Within PBE, SnSi3C2Ge2 (Pmm2) is found to have a density of states within about 0.2 eV of the Fermi level of 0.338 states/eV per atom.
ordered CdS0.5Se0.5 (P4/nmm, tetragonal) was studied in MACE-MPA-0 (machine-learned potential) (remark: doubtful: it includes the strain energy of another functional's geometry), where its energy of formation equals -0.49 eV per atom.
Within PET-OMat-S (machine-learned potential), NaMgGa2Ge2 (P3m1, trigonal) is found to have a lowest optical phonon at the zone centre (negative if imaginary) of 84.10 cm⁻¹.
TiSiO4 (Cmmm) was studied in GW (G0W0 from PBE), where its calculated band gap equals 2.87 eV.
α-NaCoO2 (at 15 GPa) was studied in PBE, where its lowest optical phonon at the zone centre (negative if imaginary) equals 238.7 cm⁻¹.
ordered ZnS0.75Te0.25 (Cm, monoclinic) (at 8 GPa) was studied in PBE, where its lattice constant a equals 14.27 Å, its lattice constant b equals 3.848 Å, its lattice constant c equals 6.616 Å, its density equals 5.005 g/cm³, its mean distance to the nearest neighbour equals 2.322 Å and its shortest distance from S to its first shell of neighbours equals 2.273 Å.
ordered W0.75Mo0.25S1.25Se0.75 (Pm, monoclinic) (at 6 GPa) was studied in GFN1-xTB (tight binding), where its volume equals 16.4 Å³ per atom.
HfSi2N4 (Cc, monoclinic) was studied in MACE-MPA-0 (machine-learned potential), where its volume equals 10.9 Å³ per atom.
Within r²SCAN+D3(BJ)-ATM, Au2BrF (I41md) is found to have a calculated band gap of 1.15 eV.
Fe3Ni2 (C2/m, monoclinic) (+1.2% biaxial strain in the (100) plane) was studied in EAM (force field), where its volume equals 11.2 Å³ per atom.
Within PBEsol+D3(BJ), ordered NaCl0.75Br0.25 (I4/mmm, tetragonal) (-0.75% biaxial strain in the (100) plane) is found to have a calculated band gap of 4.56 eV.
Within PET-MAD-S 1.6 (machine-learned potential), ordered Mg0.625Zn0.375S0.5Se0.5 (Cm, monoclinic) is found to have a shear modulus (Hill average) of 22.76 GPa, a Young's modulus (Hill average) of 60.20 GPa, a Poisson's ratio (Hill average) of 0.322, a longitudinal speed of sound in a polycrystal of 5.042 km/s, a transverse speed of sound in a polycrystal of 2.582 km/s and an elastic Debye temperature of 302.1 K.
As measured, BaZr0.5Ti0.5O3 (alloy, Pm-3m) has a band gap of 3.3 eV (diffuse reflectance). Within PBEsol, ordered BaZr0.5Ti0.5O3 (Fm-3m, cubic) is found to have a calculated band gap of 2.37 eV.
Within PBEsol, a two-dimensional crystal of VHfS2Se2 (+2% uniaxial strain along a shortest lattice vector) is found to have a lattice constant a of 3.526 Å, a lattice constant b of 5.979 Å, a mean distance to the nearest neighbour of 2.452 Å, a height between the outermost atoms of 3.074 Å, a shortest distance from Hf to its first shell of neighbours of 2.484 Å and a longest distance from Hf to its first shell of neighbours of 2.664 Å.
Within LDA, Sr2HfGeO6 (Fm-3m, cubic) (remark: doubtful: it includes the strain energy of another functional's geometry) is found to have an energy of formation of -3.32 eV per atom.
Within MS2, NdOCl (P4/nmm, tetragonal) (+1.5% uniaxial strain along [100]) is found to have a largest spin moment on one atom of 2.639 μB.
Within GFN1-xTB (tight binding), W3HfS4Se4 (P-6m2, hexagonal) (remark: without LO-TO splitting) is found to have a top optical phonon of 414 cm⁻¹.
Within PBE+U, Li4RuCo3O8 (R-3m, rhombohedral) is found to have a lattice constant a of 5.932 Å and a lattice constant c of 14.58 Å.
HfSiO4 (Ima2, orthorhombic) (-1% uniaxial strain along [100]) was studied in PBE, where its energy relative to the unstrained cell equals 0.659 meV/atom and its uniaxial stress, positive in tension equals -0.750 GPa.
WTiO4 (Cmmm, orthorhombic) was studied in PBEsol (remark: without LO-TO splitting), where its top optical phonon equals 689 cm⁻¹.
Experimentally, HfO2 (phase not stated) has a formation enthalpy of -271.5 kcal/mol, or -3.924 eV/atom (298 K). Within LDA, polar orthorhombic HfO2 (Pca2_1, orthorhombic) (remark: doubtful: it includes the strain energy of another functional's geometry) is found to have an energy of formation of -3.96 eV per atom.
Within r2SCAN, GaSc3O6 (R3) is found to have a volume of 11.2 Å³ per atom.
Within PBE, ordered Ba0.5Sr0.5TiO3 (P4/mmm, tetragonal) (-0.75% uniaxial strain along [001]) is found to have an energy relative to the unstrained cell of 0.618 meV/atom and a uniaxial stress, positive in tension of -1.911 GPa.
A two-dimensional crystal of TaSe2 was studied in optB86b-vdW (remark: without LO-TO splitting), where its top optical phonon equals 264 cm⁻¹.